| Crystal | Space group | expt. | Theory | Volume by a learned potential, on a structure that it relaxed and DFT didn't [Å³ per atom] | Formation energy by a learned potential, on a structure that it relaxed and DFT didn't [eV per atom] | Energy above rivals by a learned potential, on a structure that it relaxed and DFT didn't [meV per atom] |
|---|---|---|---|---|---|---|
| Li2SmCd6 | #191 | - | a learned potential, on a structure that the potential relaxed and DFT didn't | 21.90 | -0.191 | 76 |
| CuS2 | #166 | CuS2 (P21): volume 15.50 Å³/atom (293 K, diffraction) | a learned potential, on a structure that the potential relaxed and DFT didn't | 17.02 | -0.117 | 55 |
| Cs2NiHPO5 | #11 | - | a learned potential, on a structure that the potential relaxed and DFT didn't | 18.31 | -2.014 | 58 |
| RbNaFePO5 | #11 | - | a learned potential, on a structure that the potential relaxed and DFT didn't | 16.20 | -2.287 | 28 |
| Sr5Fe6O8N4 | #5 | - | a learned potential, on a structure that the potential relaxed and DFT didn't | 15.70 | -1.579 | 208 |
| Hg2HfF8 | #14 | - | a learned potential, on a structure that the potential relaxed and DFT didn't | 12.94 | -2.656 | 21 |